First-principles data

Task: estimate the HSE06 hybrid DFT result for the (100) facet of HfTaSi (hafnium tantalum silicide) (P4/nmm) (9.5 Å slab).
Answer: density of states within about 0.2 eV of the Fermi level 0.635 states/eV per atom

Task: estimate the rMS-RPBEl result for InBP2 (P3m1) (remark: doubtful: it includes the strain energy of another functional's geometry).
Answer: energy of formation 0.2 eV/atom

Q: What does r2SCAN meta-GGA give for intermetallic Ti2In5 (P4/mbm)?
A: The lattice constant a is 10.03 Å and the lattice constant c is 2.990 Å.
In the lab, it shows a = 10.004, c = 2.998 Å (single crystal, X-ray diffraction).

Q: What does HSE06 hybrid DFT give for Si substituting for N (next to 2 Ga and 2 In) in In2Ga2AlN5 (Cm) (1 in 25)?
A: The substitution energy is 4.8 eV.

Task: estimate the OFR2 result for the point defect Hf_Ti in intermetallic TiWRu3Co3 (P-4m2) (substituted fraction x = 1/4) (remark: doubtful: it includes the strain energy of another functional's geometry).
Answer: substitution energy 0.1 eV

Q: What does SevenNet-0 (machine-learned potential) give for MgZn3S2Te2 (Pm)?
A: The volume is 25 Å³/atom.

Task: estimate the r2SCAN meta-GGA result for the (110) facet of intermetallic Sc4FeGa3 (P4/mmm) (6.8 Å slab).
Answer: work function 3.9 eV

Q: What does vdW-DF2 give for Mg substituting for Al (site 2 of 3) in InAl6N7 (Imm2) (16.7% Mg)?
A: The net spin moment of the cell is 0.964 μB and the largest spin moment on one atom is 0.307 μB.

Q: What does r2SCAN meta-GGA give for a neutral W vacancy (site 3 of 8) in W11Mo5 (Pm) (32-atom cell, W-rich) (remark: doubtful)?
A: The defect formation energy is 3.6 eV.

Q: What does rVV10 give for HfSn2S4Se2 (C2/m)?
A: The theoretical band gap is 0.2 eV.

Q: What does r²SCAN+SOC give for the point defect Sn_Al in intermetallic HfRhAl (Pnma) (substituted fraction x = 1/8) (remark: doubtful: it includes the strain energy of another functional's geometry)?
A: The substitution energy is 0.9 eV.

Task: estimate the DFT (PBEsol) result for the (100) surface of ScHfTi2Sb2 (I4mm) (5.9 Å film).
Answer: surface energy 1.7 J/m2

Task: estimate the r2SCAN meta-GGA result for the (11-20) facet of ordered Sn0.5Ge0.5Se0.5Te0.5 (R3m) (8.4 Å slab).
Answer: theoretical band gap 0.9 eV

Q: What does DFT (PBEsol) give for the point defect Ag_Nb in Nb4N5 (niobium nitride) (I4/m) (substituted fraction x = 1/16)?
A: The density of states within about 0.4 eV of the Fermi level is 0.201 states/eV per atom.

Task: estimate the HSE06 hybrid DFT result for the neutral point defect V_Co (6-fold site) in Co5Se8 (cobalt selenide) (I-4m2) (Se-rich environment, 26 atoms per supercell) (remark: doubtful: it includes the strain energy of another functional's geometry).
Answer: defect formation energy 1.3 eV

Q: What does r²SCAN+rVV10 give for a free-standing 2D crystal of In2SiS3 (P-1) (2 layers thick)?
A: The theoretical band gap is 2.1 eV.

Q: What does vdW-DF2 give for the (100) facet of In3Al2N2P3 (Imm2) (7.5 Å slab) (remark: doubtful: it includes the strain energy of another functional's geometry)?
A: The surface energy is 0.7 J/m2.

Task: estimate the r2SCAN meta-GGA result for the neutral point defect P_Ta (site 1 of 3) in Ta3Nb3AsP5 (Cm) (36-atom cell, μ_i = μ_i(pure element)).
Answer: defect formation energy 4.3 eV

Q: What does MACE-MPA-0 (machine-learned potential) give for intermetallic Ca2RhZn3 (P63/mmc)?
A: The lowest optical phonon at the zone centre (negative if imaginary) is 74.47 cm⁻¹.

Task: estimate the r2SCAN meta-GGA result for the point defect Ni_Pd in intermetallic Be12Pd (I4/mmm) (substituted fraction x = 1/4).
Answer: density of states within about 0.4 eV of the Fermi level 0.158 states/eV per atom

Q: What does r2SCAN meta-GGA give for the neutral point defect V_Al (site 2 of 3) in intermetallic Ti3CuAl2 (P2/m) (24-atom supercell)?
A: The density of states within about 0.4 eV of the Fermi level is 0.996 states/eV per atom.

Task: estimate the DFT (PBEsol) result for intermetallic SrCa8Bi6 (R-3).
Answer: hole mass (harmonic mean over directions) 0.142 m_e, shear modulus (Hill average) 9.94 GPa, Young's modulus (Hill average) 26.21 GPa, elastic constant C11 57.40 GPa and elastic constant C12 24.91 GPa

Task: estimate the HSE06 hybrid DFT result for the point defect Lu_Cr (14-fold site) in δ-Cr (6.25% Lu doping).
Answer: density of states within about 0.4 eV of the Fermi level 0.512 states/eV per atom

Task: estimate the r²SCAN+rVV10 result for a neutral O interstitial in Mo6MnTe6 (C2/m) (26-atom cell) (remark: not the ground state).
Answer: density of states within about 0.4 eV of the Fermi level 0.170 states/eV per atom, spin polarisation near the Fermi level -19.33 %, net spin moment of the cell 9.711 μB and largest spin moment on one atom 4.385 μB